Calculated properties

When C (Fd-3m) is calculated with LDA, the average volume per atom is 6 A^3/atom. When it is measured, the volume is 5.67 Å³/atom (323 K, diffraction).
We ran r2SCAN+SOC on ThAsTe (P4/nmm, No. 129) and found that its average volume per atom is 28 A^3/atom.
We ran PBEsol on cubic perovskite YAlO₃ (Pm-3m, No. 221) and found that its average volume per atom is 10 A^3/atom. In experiments on YAlO3 (P63/mmc), the volume is 12.34 Å³/atom (diffraction).
We ran PET-OMat-S (machine-learned potential) on CdGeP₂ (R3m, No. 160) and found that its average volume per atom is 24 A^3/atom. As measured, CdGeP2 (I-42d) has a volume of 22.15 Å³/atom (diffraction).
We ran SevenNet-0+D3(BJ) (machine-learned potential) on indium sulfide (In₂S₃) (Cm, No. 8) and found that its average volume per atom is 25 A^3/atom. When In2S3 (R-3c) is measured, the volume is 21.83 Å³/atom (diffraction).
We ran PET-OMat-S (machine-learned potential) on SrEuSi4 (I-4m2) and found that its average volume per atom is 22 A^3/atom.
We ran PBE on Nb4As3N (C2) and found that its average volume per atom is 16 A^3/atom.
When GeSi4C (Imm2) is calculated with PBEsol, the average volume per atom is 17 A^3/atom.
We ran PET-OMat-S (machine-learned potential) on ordered Mg₂CdPI₀.₅Cl₂.₅ (I4/mmm, No. 139) and found that its average volume per atom is 23 A^3/atom.
When NiCuAlIn (I4/mmm) is calculated with PBE, the average volume per atom is 15 A^3/atom.
When ordered PbSe₀.₆Te₀.₄ (C2/m, No. 12) is calculated with PBE, the average volume per atom is 32 A^3/atom.
When lanthanum chromium germanide (LaCrGe₃) (P6₃/mmc, No. 194) is calculated with SevenNet-0 (machine-learned potential), the average volume per atom is 19 A^3/atom. In experiments on it, the volume is 19.20 Å³/atom (295 K, diffraction).
We ran revPBE on niobium titanium silicide (NbTi₃Si₄) (Pmmm, No. 47) and found that its average volume per atom is 15 A^3/atom.
We ran r2SCAN+D3(BJ) on ordered InTe₀.₅Se₀.₅ (Cm, No. 8) and found that its average volume per atom is 33 A^3/atom.
When Ag (Fm-3m, No. 225) is calculated with SCC-DFTB (tight binding), the average volume per atom is 19 A^3/atom. Experimentally, Ag (Fm-3m) has a volume of 16.87 Å³/atom (diffraction).
We ran PBE on CuPt-ordered GaP₀.₅As₀.₅ and found that its average volume per atom is 22 A^3/atom.
When hcp Cd is calculated with PET-MAD-S 1.6 (machine-learned potential), the average volume per atom is 22 A^3/atom. Measurements on Cd (P63/mmc) find a volume of 21.59 Å³/atom (diffraction).
When HfZrTi2O8 (I-4) is calculated with r2SCAN, the average volume per atom is 11 A^3/atom.
When CsSnI₂Br perovskite (P4/mmm, No. 123) is calculated with PET-OMat-S (machine-learned potential), the average volume per atom is 47 A^3/atom.
We ran LDA on strontium niobium titanium oxide (Sr₂NbTiO₆) (P4/mmm, No. 123) and found that its average volume per atom is 12 A^3/atom.
We ran PBEsol on PtAlGa intermetallic (F-43m, No. 216) and found that its average volume per atom is 17 A^3/atom.
We ran PET-MAD-S 1.6 (machine-learned potential) on PdAsSe (P2₁3, No. 198) and found that its average volume per atom is 19 A^3/atom. In the lab, it shows a volume of 18.87 Å³/atom (diffraction).
We ran PBE+D3(BJ) on TiOBr (Pmmn, No. 59) and found that its average volume per atom is 18 A^3/atom. In the lab, it shows a volume of 18.77 Å³/atom (diffraction).
We ran PBEsol on Mo2GeSi3 (Amm2) and found that its average volume per atom is 14 A^3/atom.
When cubic SrSnO₃ (Pm-3m, No. 221) is calculated with PET-MAD-S 1.6 (machine-learned potential), the average volume per atom is 13 A^3/atom. In experiments on SrSnO3 (Pnma), the volume is 13.13 Å³/atom (diffraction).
We ran PET-OMat-S (machine-learned potential) on CaMgCuS3 (P-62m) and found that its average volume per atom is 21 A^3/atom.
We ran MACE-MPA-0+D3(BJ) (machine-learned potential) on ordered In₀.₅Al₁.₂₅Ga₀.₂₅O₃ (P1, No. 1) and found that its average volume per atom is 11 A^3/atom.
We ran r2SCAN on PdNiGe2 (Pmc21) and found that its average volume per atom is 15 A^3/atom.
We ran PET-OMAD-S (machine-learned potential) on ordered Hf₀.₅Ti₀.₅S₂ (Pc, No. 7) and found that its average volume per atom is 18 A^3/atom.
We ran MACE-MPA-0 (machine-learned potential) on ordered Zn₀.₅Hg₀.₅Te (P-4m2, No. 115) and found that its average volume per atom is 33 A^3/atom.
We ran PET-OMAD-S (machine-learned potential) on Al2B3N5 (Imm2) and found that its average volume per atom is 8 A^3/atom.
When TiSn₃S₄TeSe₃ (Cm, No. 8) is calculated with PBEsol, the average volume per atom is 25 A^3/atom.